First-principles data

We ran SevenNet-l3i5 (machine-learned potential) on Cd2Zn2MgO5 (No. 8) and found that its volume is 14.0 Å³ per atom. We ran PBEsol on L10 CoPt (P4/mmm) and found that its volume is 12.9 Å³ per atom. Experiment gives it a volume of 13.34 Å³/atom (diffraction). We ran MACE-MPA-0 (machine-learned potential) on Ga3N2As (No. 44) and found that its volume is 15.0 Å³ per atom. We ran PBE on Si-II and found that its volume is 15.4 Å³ per atom. In the lab, Si (Fd-3m) shows a volume of 20.02 Å³/atom (diffraction).